## AlGa2Ni3 (space group #123)
HSE06 results
formation energy per atom: -0.54 eV per atom

## TaW4N5 (space group #187)
PBEsol results
formation energy per atom: -0.48 eV per atom

## YZrBi (space group P4/nmm)
r2SCAN results
unit-cell parameter a: 4.365 angstrom
lattice parameter c: 8.394 angstrom
calculated density: 8.080 g cm⁻³
average nearest-neighbor distance: 3.126 angstrom

## AgSr2LiO4 (space group #123), +1.5% axial strain in the [001] direction
r2SCAN results
frequency of the lowest Γ-point optical mode (negative values denote imaginary frequencies): 96.04 cm-1

## Al5As2Sb3 (space group #160)
PET-OMat-S (machine-learned potential) results
bulk modulus K: 55 GPa

## Ga2PdPtZr2 (space group #187)
PBEsol+DMFT results
max. long-lived d moment (PM state): 0.024 Bohr magnetons
max. instantaneous d moment: 0.797 Bohr magnetons
mass enhancement factor: 1.003

## Al2In3As3P2 (space group #160)
PBEsol results
electron effective mass m*: 0.05 m0

## rhombohedral Bi2Se3 (space group R-3m)
GFN1-xTB (tight binding) results
remark: without LO-TO splitting
highest Γ-point phonon frequency: 208 cm-1
expt.: highest zone-centre phonon = 173 cm⁻¹ (Raman)

## Al5Ta3 (space group #47)
PBEsol results
average volume per atom: 16.0 Å³ per atom

## Ge2ZrTiO8 (space group #35), cell parameters taken from Hf2ZrTiO8
DSH results
calculated VBM–CBM gap: 4.17 eV

## Sc3S2 (space group R-3m)
PBEsol results
elastic constant C33: 154.8 GPa
elastic constant C44: 51.72 GPa
intraband plasma frequency ωp (isotropic average): 2.287 eV
bare in-plane plasma frequency ωp,ab: 2.118 eV
intraband plasma energy for polarisation parallel to the c axis: 2.592 eV
(ρλ)_avg over directions: 21.03 10⁻¹⁶ Ω m²

## Nb2CN (space group #156)
RPA@r2SCAN results
formation energy per atom: -0.31 eV per atom

## In2Al3P4Sb (space group R3m)
HSE06 results
unit-cell parameter a: 4.085 angstrom
lattice parameter c: 50.21 angstrom
calculated density: 3.818 g cm⁻³
average nearest-neighbor distance: 2.454 angstrom
minimum first-shell distance around Al: 2.360 angstrom
maximum distance from Al to its first-shell neighbors: 2.654 angstrom

## GaV3O8 (space group #8)
optB88-vdW results
net magnetic moment μ: 0.17 μ_B/atom

## AlFeMnMo (space group #99), (100) biaxial strain, ε = +1.2%
LAK results
average volume per atom: 13.1 Å³ per atom

## TaGe2 (space group #180), pressurized to 10 GPa
HSE12s results
average volume per atom: 15.1 Å³ per atom
expt.: TaGe2 (P6222) at ambient pressure: volume = 15.79 Å³/atom (diffraction)

## TiTaSi2As2 (space group #99)
WC results
average volume per atom: 15.7 Å³ per atom

## Cu2SrSiS3Se (space group #1)
PBEsol results
frequency of the lowest Γ-point optical mode (negative values denote imaginary frequencies): 35.78 cm-1
relative permittivity εr (electronic contribution, averaged over directions): 7.075
orientationally averaged refractive index in the long-wavelength limit: 2.660

## ZnCuBa2 (space group #160), pressurized to 4.5 GPa
MS-PBEl results
density of states N(E) averaged over approximately EF ± 0.2 eV: 0.785 states/eV per atom
mean carrier speed at the Fermi energy: 3.749 10⁵ m/s

## H5NCl2 (space group Imm2)
HSE06+D3 results
remark: without LO-TO splitting
highest Γ-point phonon frequency: 3344 cm-1

## Pb4S2SeTe (space group #119), pressurized to 1.5 GPa
PET-OMAD-S (machine-learned potential) results
average volume per atom: 27.7 Å³ per atom

## SnCu2MgSe4 (space group #111)
LDA results
density of states N(E) averaged over approximately EF ± 0.2 eV: 0.122 states/eV per atom

## InNaSeTe (space group #24)
r2SCAN results
S-wave velocity of the polycrystalline material: 1.299 km s⁻¹
θD from elastic constants: 134.5 K

## KTlS5 (space group Cm)
LDA results
bulk modulus K: 20 GPa

## GaInCu2S4 (space group #82), sheared by +5.4% between the [001] and [110] axes
r2SCAN results
strain-induced change in total energy: 8.198 meV/atom
shear stress τ: 2.442 GPa

## In4NP2As (space group #160)
r2SCAN results
frequency of the lowest Γ-point optical mode (negative values denote imaginary frequencies): 37.45 cm-1

## Ti3W6AlTa2 (space group #44)
PBEsol results
longitudinal wave speed cL in a polycrystal: 4.690 km s⁻¹
S-wave velocity of the polycrystalline material: 2.347 km s⁻¹
θD from elastic constants: 311.3 K

## SrLaPd2Sb2 (space group P-3m1)
r2SCAN results
density of states N(E) averaged over approximately EF ± 0.2 eV: 0.282 states/eV per atom
Voigt–Reuss–Hill shear modulus: 26.61 GPa
VRH Young's modulus: 70.86 GPa
elastic constant C11: 132.7 GPa
elastic constant C12: 93.46 GPa
elastic constant C13: 34.10 GPa

## V3Ta2HfC6 (space group #99)
PBEsol results
density of states N(E) averaged over approximately EF ± 0.4 eV: 0.510 states/eV per atom
Voigt–Reuss–Hill shear modulus: 210.1 GPa
VRH Young's modulus: 512.1 GPa
elastic constant C11: 581.7 GPa
elastic constant C12: 214.1 GPa
elastic constant C13: 119.8 GPa

## InBaGe (space group #12)
SevenNet-0 (machine-learned potential) results
average volume per atom: 30.9 Å³ per atom

## I2Cl (space group #1)
PET-OMAD-S+D3(BJ) (machine-learned potential) results
average volume per atom: 34.0 Å³ per atom

## GaPt2CaSr (space group #44)
PET-MAD-S 1.6 (machine-learned potential) results
formation energy per atom: -0.98 eV per atom